AlNbO₃ (P6̄m2), temperature: 300 / r2SCAN / lattice thermal conductivity along c at 300 K by the Boltzmann equation in r2SCAN 24.02 W/(m K)
CdZnSbAs (P2₁2₁2₁), temperature: 300 / r2SCAN / lattice thermal conductivity along c at 300 K by the Boltzmann equation in r2SCAN 1.82 W/(m K)
cubic Lu₂O₃, temperature: 300 / r2SCAN / lattice thermal conductivity along c at 300 K by the Boltzmann equation in r2SCAN 13.81 W/(m K); vs experiment: thermal conductivity 12.6 W/(m K) (bixbyite)
ZnCo₂O₄ (Fd3̄m), temperature: 300, grain: 1000 / r2SCAN / lattice thermal conductivity along c at 300 K by the Boltzmann equation in r2SCAN 57.68 W/(m K)
InGaSe₃ (P6₁), temperature: 300 / r²SCAN+rVV10 / lattice thermal conductivity along c at 300 K by the Boltzmann equation in r2SCAN 1.97 W/(m K)
Ni₆ZrO₈ (Fm3̄m), temperature: 300 / r2SCAN / lattice thermal conductivity along c at 300 K by the Boltzmann equation in r2SCAN 34.97 W/(m K) / rise in the lattice thermal conductivity in r2SCAN at 300 K with one isotope of each element 8.7 %
BeAl₂SiO₆ (P1̄), temperature: 300 / r2SCAN / lattice thermal conductivity along c at 300 K by the Boltzmann equation in r2SCAN 32.51 W/(m K)
h-MgO (P6₃/mmc), temperature: 300 / r2SCAN / lattice thermal conductivity along c at 300 K by the Boltzmann equation in r2SCAN 128.02 W/(m K) / ratio of the lattice thermal conductivity to the linear expansion at 300 K in r2SCAN 9.77 MW/m; vs experiment: MgO (Fm-3m): thermal conductivity 52 W/(m K) (300 K, handbook value)
zinc-blende BePo (F4̄3m), temperature: 300 / r2SCAN / lattice thermal conductivity along c at 300 K by the Boltzmann equation in r2SCAN 49.21 W/(m K)
Tl₃AsSe₃ (P2₁3), temperature: 300 / r²SCAN+rVV10 / lattice thermal conductivity along c at 300 K by the Boltzmann equation in r2SCAN 0.30 W/(m K); vs experiment: Tl3AsSe3 (R3m): thermal conductivity 0.35 W/(m K) (295 K)
GaSbO₄ (P2₁/c), temperature: 300 / r2SCAN / lattice thermal conductivity along c at 300 K by the Boltzmann equation in r2SCAN 21.23 W/(m K)
Cs₄Zn₂SnGeTe₈ (Cc), temperature: 300 / r²SCAN+rVV10 / lattice thermal conductivity along c at 300 K by the Boltzmann equation in r2SCAN 0.18 W/(m K)
NbBO4 (I41/amd), temperature: 300 / r2SCAN / lattice thermal conductivity along c at 300 K by the Boltzmann equation in r2SCAN 46.19 W/(m K) / ratio of the lattice thermal conductivity to the linear expansion at 300 K in r2SCAN 11.58 MW/m
CuBe₂AlTe₄ (I4̄), temperature: 300 / r²SCAN+rVV10 / lattice thermal conductivity along c at 300 K by the Boltzmann equation in r2SCAN 18.05 W/(m K)
Li₂WSiN₄ (I4̄), temperature: 300 / r2SCAN / lattice thermal conductivity along c at 300 K by the Boltzmann equation in r2SCAN 19.73 W/(m K)
ZnBPO (R3m), temperature: 300, grain: 20 / r2SCAN / lattice thermal conductivity along c at 300 K by the Boltzmann equation in r2SCAN 26.65 W/(m K)
Zn2AuAlTe4 (Pmn21), temperature: 300 / r²SCAN+rVV10 / lattice thermal conductivity along c at 300 K by the Boltzmann equation in r2SCAN 1.32 W/(m K)
BeSeO₄ (I4̄), temperature: 300 / r2SCAN / lattice thermal conductivity along c at 300 K by the Boltzmann equation in r2SCAN 14.41 W/(m K)
MgPtO3 (R-3), temperature: 300 / r2SCAN / lattice thermal conductivity along c at 300 K by the Boltzmann equation in r2SCAN 13.77 W/(m K)
MgHg2ZnTe4 (I-42m), temperature: 300 / r²SCAN+rVV10 / lattice thermal conductivity along c at 300 K by the Boltzmann equation in r2SCAN 0.71 W/(m K)
LaFe6Ni2TlSb24 (R-3), temperature: 300 / r2SCAN / lattice thermal conductivity along c at 300 K by the Boltzmann equation in r2SCAN 2.62 W/(m K)
MgAlSiP₃ (C222), temperature: 300 / r2SCAN / lattice thermal conductivity along c at 300 K by the Boltzmann equation in r2SCAN 33.76 W/(m K)
LaSiP₃ (Pna2₁), temperature: 300 / r2SCAN / lattice thermal conductivity along c at 300 K by the Boltzmann equation in r2SCAN 8.37 W/(m K)
Cu₂BeSnSe₄ (I4̄), temperature: 300 / r2SCAN / lattice thermal conductivity along c at 300 K by the Boltzmann equation in r2SCAN 6.37 W/(m K)
Sc₂Te₃ (Fddd), temperature: 300 / r2SCAN / lattice thermal conductivity along c at 300 K by the Boltzmann equation in r2SCAN 3.01 W/(m K)
α-GeTe (R3m), temperature: 300 / r²SCAN+rVV10 / lattice thermal conductivity along c at 300 K by the Boltzmann equation in r2SCAN 2.73 W/(m K); vs experiment: thermal conductivity 3.37 W/(m K) (rhombohedral, polycrystal, 7.8e+20 carriers per cm³, 298 K, lattice part)
ordered SnTe₀.₅Se₀.₅ (P2₁/m), temperature: 300 / r²SCAN+rVV10 / lattice thermal conductivity along c at 300 K by the Boltzmann equation in r2SCAN 1.00 W/(m K)
Y4NiRh3BiTe3 (R3m), temperature: 300 / r²SCAN+rVV10 / lattice thermal conductivity along c at 300 K by the Boltzmann equation in r2SCAN 4.01 W/(m K)
Mg2CdV2O8 (P21/c), temperature: 300 / r2SCAN / lattice thermal conductivity along c at 300 K by the Boltzmann equation in r2SCAN 1.54 W/(m K)
CaSe (P6₃/mmc), temperature: 300 / r2SCAN / lattice thermal conductivity along c at 300 K by the Boltzmann equation in r2SCAN 8.89 W/(m K)
ZnBe₂O₃ (Imm2), temperature: 300 / r2SCAN / lattice thermal conductivity along c at 300 K by the Boltzmann equation in r2SCAN 37.53 W/(m K)